Computed values

As1 I2 K1 Sr2 (P-6m2, no. 187); GW (G₀W₀@LDA); calculated bandgap energy 1.59 eV
orthorhombic dicobalt silicide, spins ferromagnetic; DFT (r2SCAN); calculated bandgap energy 0.00 eV; vs measured: Co2Si (Pnma): band gap 0 eV (metallic, no gap)
PbZr3O4H6 (Fm-3m), at 12 GPa; DFT-LDA; calculated bandgap energy 1.26 eV
Al1 As3 Sb2 (P3m1, no. 156); DFT (r2SCAN) (remark: doubtful: it relaxed to a cell whose proportions differ from the given one's by over 8%); calculated bandgap energy 0.16 eV
PbSnO<sub>3</sub> (lead metastannate) (P4mm, no. 99); hybrid DFT (HSE06); calculated bandgap energy 2.66 eV; vs measured: PbSnO3 (Fd-3m): band gap 2.8 eV (powder, UV-vis diffuse reflectance)
Ge1 Ir1 Pd1 (P6<sub>3</sub>/mmc, no. 194); DFT-LDA; calculated bandgap energy 0.00 eV
ordered Cs<sub>0.5</sub>Na<sub>0.5</sub>PbBr<sub>3</sub> (P4/mmm, no. 123); HSE06@PBE; calculated bandgap energy 2.15 eV
B2NP (P-6m2), at 4.5 GPa; PBE+D3(BJ); calculated bandgap energy 0.00 eV
Mg1 Na2 Sn1 (P6<sub>3</sub>/mmc, no. 194); PBE+D3(BJ) (remark: doubtful: the cell isn't fully relaxed); calculated bandgap energy 0.00 eV
C1 N1 Nb1 Zr1 (P4/mmm, no. 123); rev-vdW-DF2; calculated bandgap energy 0.00 eV
Al1 B3 N4 (P-6m2, no. 187); DFT (r2SCAN); calculated bandgap energy 0.00 eV
Ge2 Si1 (P3m1, no. 156); DFT (PBE); calculated bandgap energy 0.55 eV